At the MS2 level, Cl1 H3 O1 (R3m, #160) shows a calculated lowest direct bandgap of 6.010 eV.
At the r²SCAN level, RuPt5Al6 (C2/m) (remark: doubtful: the cell and its end members may not have kept one structure) shows an enthalpy of mixing ΔH_mix from the Pm-3m end members RuAl and PtAl of -48.19 meV/atom.
According to TASK, Al1 Ga1 S1 Te2 (Cc, #9) has a harmonic average of the effective mass of holes over crystal directions of 0.610 m_e.
At the rev-vdW-DF2 level, 1T-stannic sulfide (at 1.5 GPa) (remark: without LO-TO splitting) shows a highest Γ-point phonon frequency of 330 cm⁻¹. As measured, SnS2 (P-3m1) at ambient pressure has a highest zone-centre phonon of 339 cm⁻¹ (single crystal, room-temperature far-infrared reflectivity).
At the GW (G₀W₀@r2SCAN) level, YAlN2 (P3m1) (-3% uniaxial strain along [1-100]) shows a calculated lowest direct bandgap of 3.702 eV.
At the rVV10 level, Bi3 S1 Sb1 Se1 Te4 (Cm, #8) shows a formation energy from the elements of -0.24 eV per atom.
According to r²SCAN, Ca1 O7 Si2 Sn1 (C2, #5) has a calculated lowest direct bandgap of 4.369 eV.
At the HISS level, rock-salt zirconium(III) nitride (+6.75% shear strain between [001] and [110]) (remark: doubtful) shows an E_strained − E_unstrained of 22.57 meV/atom.
At the PBEsol level, Ag1 Ga1 Mg2 O4 (I-42m, #121) shows a calculated electronic band gap of 0.78 eV.
At the LDA level, tungsten(IV) oxide (Fm-3m, #225) (at 5 GPa) shows a density of electronic states g(E) within roughly 0.2 eV on either side of the Fermi level of 1.296 states/eV per atom and an average electron speed at the Fermi level of 2.250 10⁵ m/s.
At the PET-OMAD-S (machine-learned potential) level, HfZrSc2Ga4Sb4 (I4mm) shows a C11 of 187.2 GPa, a C12 of 13.43 GPa, a C13 of 52.06 GPa, a C33 of 107.8 GPa, a C44 of -14.55 GPa and a highest zone-center phonon frequency of the computed cell of 252.0 cm⁻¹.
At the PBEsol level, Cd1 Mg2 Se5 Zn2 (R3m, #160) (+1.5% biaxial strain in the (0001) plane) shows a lowest zone-centre optic mode frequency (negative when imaginary) of 31.15 cm⁻¹.
According to LDA, L12-ordered Au3Cu (+2% biaxial strain in the (110) plane) has an average volume per atom of 15.6 A^3/atom. Experimentally, unstrained Au3Cu (Pm-3m) has a volume of 15.58 Å³/atom (diffraction).
According to PBEsol, In1 N4 P1 Zn2 (I-4, #82) has a conduction-band effective mass of 0.25 m_e.
According to optB88-vdW, Cu3 Te2 (P4mm, #99) has a density of electronic states g(E) within roughly 0.2 eV on either side of the Fermi level of 0.471 states/eV per atom.
According to MS-B86bl, C1 N2 Nb3 Ru1 (Imm2, #44) (remark: doubtful: it includes the strain energy of another functional's geometry) has a formation energy from the elements of -0.49 eV per atom.